First-principles data

## AgP2BiSe6, sheet, +3% biaxial strain in its plane
revPBE+D3(BJ) results
electron affinity (EA): 4.32 eV

## SnPb$_3$Se$_3$Te (space group Pm, no. 6)
PBEsol results
remark: doubtful: it includes the strain energy of another functional's geometry
formation energy from the elements: -0.42 eV atom⁻¹

## Ag2TaTi (space group P4/mmm)
SCAN results
remark: doubtful: it includes the strain energy of another functional's geometry
formation energy from the elements: 0.18 eV atom⁻¹

## 2H-Si
r2SCAN+rVV10 results
remark: doubtful
θ$_D$ from elastic constants: 652.2 K
experimental value: Si (diamond, Fd-3m): Debye temperature = 650 K

## Ni$_3$Cu$_3$Sn$_2$ (space group Amm2, no. 38), +0.75% (001) biaxial strain
MACE-MPA-0 (machine-learned potential) results
strain energy: 0.898 meV/atom
mean in-plane normal stress in the tension-positive convention: 1.394 GPa

## FeNi$_7$ (space group Fm$\bar{3}$m, no. 225)
MACE-MPA-0 (machine-learned potential) results
formation energy from the elements: -0.03 eV atom⁻¹

## SrMgGe (space group F$\bar{4}$3m, no. 216)
PBEsol results
electron effective mass: 0.08 m₀

## ZrNiSi2 (space group P4/mmm), on the lattice of TiNiSi2
PBE results
mean nearest-neighbor separation: 2.600 Å
average nearest-neighbor distance at the 12-coordinate Zr site: 2.632 Å

## BP (space group Fm-3m)
r2SCAN results
formation energy from the elements: 0.73 eV atom⁻¹
experimental value: BP (F-43m): formation enthalpy = -115.5 kJ/mol (298 K, fluorine combustion calorimetry)

## NbMo$_3$C$_2$N$_2$ (space group Pm, no. 6), -0.8% (010) biaxial strain
r2SCAN results
atomic volume: 10.4 Å³ per atom

## Sc2VN3 (space group P-3m1), +3.6% uniaxial strain along [11-20]
PBE results
electronic DOS in a window of about ±0.2 eV centered on the Fermi energy: 0.293 states/eV per atom

## rock-salt ScN (space group Fm$\bar{3}$m, no. 225)
optB88-vdW results
remark: without LO-TO splitting
highest phonon wavenumber at q = 0 (without LO–TO splitting): 283 cm^-1
experimental value: ScN (Fm-3m): highest zone-centre phonon = 340.7 cm⁻¹ (film, spectroscopic ellipsometry)

## ordered In$_{0.75}$Ga$_{0.25}$Te (space group I422, no. 97)
MACE-MPA-0 (machine-learned potential) results
atomic volume: 32.5 Å³ per atom

## CuAu-ordered InGaP2 (space group P-4m2)
HSE06 results
calculated lowest direct bandgap: 1.883 eV
experimental value: Ga0.5In0.5P (alloy, F-43m): band gap = 1.9 eV (298 K, direct, random alloy (disordered Ga/In))

## SnGe2SiO8 (space group Pm), -4.5% uniaxial strain along [010]
PBEsol results
calculated energy band gap: 2.07 eV

## Cu2ScLaO4 (space group C2/m)
SevenNet-0 (machine-learned potential) results
bulk modulus K: 105 GPa

## BaCoOSe (space group Cmcm)
SevenNet-l3i5 (machine-learned potential) results
lowest optical phonon frequency at Γ (imaginary shown as negative): 48.02 cm^-1

## Fe$_2$Cu$_2$InAl (space group P$\bar{6}$m2, no. 187), pressure: 5 GPa
PW91 results
calculated energy band gap: 0.00 eV

## ZrNbTa$_2$Si$_4$ (space group Pmmm, no. 47)
PET-OMat-S (machine-learned potential) results
lowest optical phonon frequency at Γ (imaginary shown as negative): -69.16 cm^-1

## Zr$_6$CAs$_5$ (space group C2/m, no. 12)
PBEsol results
atomic volume: 18.7 Å³ per atom

## Li$_2$MnV$_3$O$_8$ (space group R$\bar{3}$m, no. 166), pressure: 2 GPa
PBE results
calculated energy band gap: 0.00 eV

## ordered Hf$_{0.75}$Ti$_{0.25}$S$_2$ (space group P2/m, no. 10)
PBE+D3(BJ) results
bulk modulus K: 42 GPa

## Hf$_2$TaNbC$_4$ (space group C2/m, no. 12), -1.5% (001) biaxial strain, out-of-plane dimension fixed
BLYP results
electronic DOS in a window of about ±0.2 eV centered on the Fermi energy: 0.292 states/eV per atom

## PdFe3 (space group C2/m)
MACE-MPA-0 (machine-learned potential) results
remark: not the ground state
formation energy from the elements: 0.10 eV atom⁻¹